Simulation summary

HfTaTe4 [P2/m, #10], freestanding sheet, 2-layer; optB88-vdW; computed band gap 0.0 eV
Sb2STe2, sheet; revPBE; computed band gap 0.9 eV
Ga5AlN6 [P31m], (10-10) surface, 9.6 Å film; HSE06@PBE; computed band gap 3.2 eV
Na3OBr [Pm-3m, #221]; DFT-PBE; computed band gap 2.0 eV
InS [P63/mmc, #194], freestanding sheet, 1L; PBE+D3; computed band gap 1.8 eV; vs measured: bulk InS (orthorhombic, Pnnm): band gap 2.07 eV (4.2 K)
MnP-type NiSi, (100) slab, film 7.6 angstroms in thickness; DFT-PBEsol; computed band gap 0.0 eV; vs measured: bulk NiSi (Pnma): band gap 0 eV (a metal, no gap)
cubic BN; DFT-HSE06; computed band gap 5.9 eV; vs measured: band gap 6.1 eV (zinc blende, indirect)
ordered SnS0.5Se0.5 [R-3m, #166]; DFT-PBEsol (remark: doubtful: the gap is so narrow that the bands may be crossed or inverted); computed band gap 0.0 eV